First-principles data

Measurements on CuFeSe2 (P-42c) find a volume of 21.12 Å³/atom (diffraction). PBE+D3 predicts that CuFeSe2 (space group P-42m, no. 111) (remark: D3 may have made this false) has an atomic volume of 19.7 Å³ per atom.
Measurements on SbSeI (Pnma) find a = 8.708, b = 4.131, c = 10.422 Å (on the paper's own axes). DFT-HSE06 predicts that SbSeI (space group Pnma) has a length of lattice vector a of 9.119 Å, a unit-cell parameter b of 4.152 Å and a c-axis length of 10.763 Å.